DFT results

Q: What does r²SCAN+rVV10 give for the (100) face of Tl4As2S5 in Cm?
A: The E_surf is 0.26 J m⁻².

Q: What does r²SCAN+U give for V2SiO4 in Fd-3m?
A: The Λ_50 (r2SCAN+U phonon BTE, 300 K) is 90.2 nm and the Γ_4ph/Γ_total of heat-carrying phonons at 300 K (r2SCAN+U, BTE) is 3.7 %.

Task: estimate the optB86b-vdW result for 2Ha-TaSe2.
Answer: volume per atom 22.2 Å3/atom
In the lab, it shows a volume of 21.58 Å³/atom (diffraction).

Task: estimate the DFT-r2SCAN result for YInP2O8 in I-4m2.
Answer: K_0 152 GPa

Task: estimate the DFT-r2SCAN result for the Sc-In compound Sc2In3 in P4/m.
Answer: elastic shear modulus 42 GPa and E-modulus 104 GPa

Task: estimate the DFT-r2SCAN result for CaSc4O6 (calcium scandium oxide) in Cmcm.
Answer: calculated density 4.12 g cm⁻³, ΔE vs. competing phases 50 meV per atom, cohesive energy E_c 6.66 eV/atom and N(E_F) 0.32 per eV per atom

Q: What does DFT-r2SCAN give for the (112) face of Dy-Ti-Fe-Co compound DyTiFe5Co6 in Imm2?
A: The E_surf is 2.25 J m⁻².

Q: What does r²SCAN+rVV10 give for KIr2Sb2 (potassium iridium antimonide) in I4/mmm?
A: The K_0 is 51 GPa.

Task: estimate the Meep, on r²SCAN result for the Y-Ir compound Y3Ir in Pnma.
Answer: contrast for dense lines and spaces on the mask 94.5 % and mask ΔBF between two pitches 12.1 nm

Task: estimate the an optimally tuned hybrid with spin-orbit coupling result for LuYO4 in Cm.
Answer: calculated electronic band gap 7.11 eV

Q: What does DFT-r2SCAN give for Pr2Co2GaC (praseodymium cobalt gallium carbide) in Immm?
A: The calculated density is 7.19 g cm⁻³, the ΔE vs. competing phases is 0 meV per atom and the N(E_F) is 0.55 per eV per atom.

Q: What does DFT-r2SCAN give for Fe2Co3Al in Cmmm?
A: The second-highest principal plasma energy divided by the highest is 0.93, the solar absorption efficiency of a flat surface is 42 %, the visible light transmittance of a film 10 nm thick is 20 %, the plasmonic quality factor −ε_1/ε_2 at 633 nm is 0.00, the reflectance R at λ = 633 nm is 55 % and the reflectance contrast between polarisations at 633 nm is 3 points.

Task: estimate the DFT-HSE06 result for Zn2GeS4 in I-42m.
Answer: κ_L along the highest-κ_L direction (BTE, HSE06, 300 K) 17.05 W/(m·K) and κ_L enhancement of the isotopically pure crystal over natural abundance at 300 K in HSE06 4.52 %

Q: What does DFT-r2SCAN give for the (101) face of TmHgO (thulium mercury oxide) in P4/nmm?
A: The work function φ is 3.50 eV.

Q: What does DFT-r2SCAN give for GaSeCl in Pnnm (carriers: electrons, per-atom: 0.02)?
A: The SC transition temperature (r2SCAN, electron-doped, 0.02 e⁻/atom) is 0.5 K, the superconducting critical temperature T_c at an electron doping of 0.02 per atom (anisotropic theory, r2SCAN) is 0.7 K, the λ (r2SCAN, electron doping of 0.02 e/atom) is 0.41 and the logarithmic moment ω_log of the r2SCAN Eliashberg spectral function at a doping level of 0.02 e⁻/atom is 11.1 meV.

Q: What does DFT-r2SCAN give for Dy2HfS5 (dysprosium hafnium sulfide) in Pnma?
A: The lattice thermal conductivity along the a axis at 300 K from the Boltzmann transport equation with r2SCAN is 2.61 W/(m·K), the b-axis lattice thermal conductivity at 300 K from the Boltzmann transport equation with r2SCAN is 3.55 W/(m·K), the lattice thermal conductivity along [001] at 300 K obtained by solving the BTE with r2SCAN force constants is 3.41 W/(m·K), the cutoff MFP giving half of the total lattice thermal conductivity at 300 K by the BTE with the r2SCAN meta-GGA is 43.8 nm, the r2SCAN-BTE orientationally averaged lattice thermal conductivity at 300 K in the isotopically pure limit is 3.21 W/(m·K) and the four-phonon scattering rate of heat-carrying phonons normalized to their total rate at 300 K (Boltzmann equation, r2SCAN functional) is 3.4 %.

Task: estimate the r²SCAN+rVV10 result for KSn4S8 in C2/m.
Answer: elastic shear modulus 13 GPa and E-modulus 32 GPa

Task: estimate the DFT-r2SCAN result for Ba4P2O in P21/c.
Answer: volume per atom 32.0 Å3/atom

Q: What does r²SCAN+U with the gap of HSE06, with independent particles give for NpTi2O6 (neptunium titanium oxide) in C2/m?
A: The k (film, λ = 193 nm) is 0.90 and the thin-film refractive index (n) at λ = 193 nm is 3.19.

Task: estimate the DFT-r2SCAN result for the (110) face of γ′-Fe4N in Pm-3m.
Answer: E_surf 2.13 J m⁻²

Q: What does G0W0@r²SCAN give for the Sr-Rh-Bi compound SrRhBi in Pnma (start: r²SCAN)?
A: The G0W0 electron lifetime at 2 eV is 8.6 fs, the G0W0 electron inelastic mean free path at 2 eV is 2.7 nm, the τ_h at 2 eV (G₀W₀) is 2.4 fs, the inelastic scattering length of holes at 2 eV in the G0W0 approximation is 0.2 nm and the G0W0 electron inelastic mean free path at 5 eV is 0.6 nm.

Task: estimate the DFT-r2SCAN result for Zr3W3N in Fd-3m.
Answer: r.m.s. velocity on the Fermi surface 2.31 10⁵ m/s, ω_p (E ∥ a) 2.32 eV, plasma frequency along the b axis 2.32 eV and unscreened plasma frequency along c 2.32 eV

Task: estimate the DFT-r2SCAN result for the Hf-Cu-Cd compound HfCu4Cd in F-43m.
Answer: volume per atom 14.1 Å3/atom

Task: estimate the DFT-r2SCAN result for CoRuF6 (cobalt ruthenium fluoride) in R-3.
Answer: volume per atom 12.4 Å3/atom

Task: estimate the r²SCAN+rVV10 result for CuGaSeS in Cc.
Answer: E_f -0.63 eV/atom

Task: estimate the DFT-r2SCAN result for YRh3C (yttrium rhodium carbide) in Pm-3m.
Answer: calculated density 9.51 g cm⁻³, ΔE vs. competing phases 8 meV per atom, cohesive energy E_c 6.15 eV/atom and N(E_F) 0.09 per eV per atom

Q: What does spin-polarised G0W0@HSE06 (with r²SCAN+U's spin-orbit coupling added) give for Mg2MnWO6 (magnesium manganese tungsten oxide) in R3 (start: HSE06)?
A: The SOC-corrected G₀W₀ bandgap (HSE06 starting point) is 3.88 eV, the conduction-band-edge exchange splitting ΔE_ex (G₀W₀/HSE06 + SOC) is 0.00 eV and the offset of the lowest unoccupied d level above the conduction band edge from HSE06-based G₀W₀ including spin-orbit coupling is 0.00 eV.

Q: What does r²SCAN+rVV10 give for Ti3NbC4 in R-3m?
A: The volume per atom is 10.4 Å3/atom.

Task: estimate the r²SCAN+rVV10 result for MgInAlS4 (magnesium indium aluminum sulfide) in I-4.
Answer: elastic shear modulus 19 GPa and E-modulus 49 GPa

Task: estimate the an optimally tuned hybrid (PBE-based) result for Suzuki-type CdNa6Cl8.
Answer: tuned amount of Fock exchange in the short range 46.9 % and spread of the Wannier function used for tuning 4.14 Å²

Q: What does r²SCAN with the gap of HSE06, with independent particles give for Cs2PtC2 in P-3m1?
A: The k (film, λ = 248 nm) is 0.86 and the thin-film refractive index (n) at λ = 248 nm is 1.62.

Task: estimate the Meep, on r²SCAN result for GaIrO4 (gallium iridium oxide) in I41md.
Answer: contrast for dense lines and spaces on the mask 99.9 % and mask ΔBF between two pitches 11.3 nm